formula, space group, case, experimental value, method, formation energy from the elements [eV/atom]
BaSrSn₂N₄, "I4̄, tetragonal", -, -, r2SCAN, -0.45
K₁₄Co₈O₂₃, "Cm, monoclinic", -, -, r²SCAN+U, -1.37
EuLuN2, P4/mmm, -, -, r2SCAN, -1.51
ZnHfN2, P3m1, -, -, HSE06, -1.06
Na₄FeO₄, "P1̄, triclinic", -, -, PBE, -1.45
Ta₄FeP, "P4/mcc, tetragonal", no spin, -, r2SCAN, -0.37
La₂S₃, "Pnma, orthorhombic", -, "formation enthalpy -1184 kJ/mol, or -2.454 eV per atom", PBE, -2.21
Dy₂MgSi₂, "P4/mbm, tetragonal", -, -, r2SCAN, -0.79
LiClO₄, "Pnma, orthorhombic", -, "formation enthalpy -381 kJ/mol, or -0.6581 eV/atom (298.15 K, evaluated thermochemical table)", r²SCAN0, -0.62
CsZnSb, "P4/nmm, tetragonal", -, -, PBE, -0.35
UBeAl, "C2/m, monoclinic", -, -, r2SCAN, -0.03
Eu₂PtAsCl, "R3m, rhombohedral", -, -, r2SCAN, -1.67
BaAlH₅, "Pna2₁, orthorhombic", -, -, r2SCAN, -0.44
Ti₃PO₂, "P3̄m1, trigonal", -, -, r2SCAN, -1.96
Ba4Sb2S9, I-4, -, -, r²SCAN+rVV10, -1.37
Na₃Fe₂O₅, "P1, triclinic", -, -, r²SCAN+U, -1.67
GdRh₃B₂, "P6/mmm, hexagonal", -, -, r2SCAN, -0.75
HgIn2Te4, I-42m, -, -, PBE, -0.17
LiHfPtTl, F-43m, -, -, r²SCAN+rVV10, -0.59
MgBeTeS, "P3m1, trigonal", -, -, HSE06, -1.04
Ta₃ReB₄, "Immm, orthorhombic", -, -, PBE, -0.52
SrNb2V2O11, R-3m, -, -, r2SCAN, -2.86
Ca₃NF₃, "Pm3̄m, cubic", -, -, r²SCANh, -3.10
GdPdN, "P4/nmm, tetragonal", -, -, PBE, -0.94